| Compound | Symmetry | Functional | Volume per atom [Å³/atom] | experiment |
|---|---|---|---|---|
| MgCd2S3 | P-3m1 | PET-MAD-S 1.6+D3(BJ) (machine-learned potential) | 19.0 | - |
| ordered Hf0.5Zr0.5Ag | Cmm2 | DFT-r2SCAN | 19.7 | - |
| ZrTiNb2Ni4Si8 | I4mm | DFT-r2SCAN | 14.0 | - |
| Nb4W3 | Cm | DFT-PBEsol | 16.6 | - |
| In4Ga2Te3Se3 | Cm | r2SCAN+D3(BJ) | 30.9 | - |
| FeCo2Ni2 | R-3m | SevenNet-l3i5 (machine-learned potential) | 11.0 | - |
| La3GaAl4O12 | Cm | MACE-MPA-0+D3(BJ) (machine-learned potential) | 13.2 | - |
| In2Al3P3As2 | Imm2 | r2SCAN+D3(BJ)-ATM | 23.2 | - |
| Cd2Hg2S2SeTe | Amm2 | DFT-r2SCAN | 28.9 | - |
| ordered Mo0.125W0.875N | Imm2 | PET-OMat-S (machine-learned potential) | 10.3 | - |
| CsPbBr3 | Cmcm | PET-OMat-S (machine-learned potential) | 40.7 | CsPbBr3 (Pnma): volume 39.66 Å³/atom (293 K, diffraction) |
| Nb4InC2P | P-6m2 | SevenNet-0 (machine-learned potential) | 15.0 | - |
| double perovskite Ca2NiWO6 | - | CHGNet 0.3.0 (machine-learned potential) | 11.9 | volume 11.50 Å³/atom (diffraction) |
| BaMoW2Se3 | P2_1/m | DFT-r2SCAN | 22.8 | - |
| W5Ir4Ni | P4/mmm | DFT-r2SCAN | 14.5 | - |
| W4Ta3Mo9 | Pm-3m | PET-OMat-S (machine-learned potential) | 16.3 | - |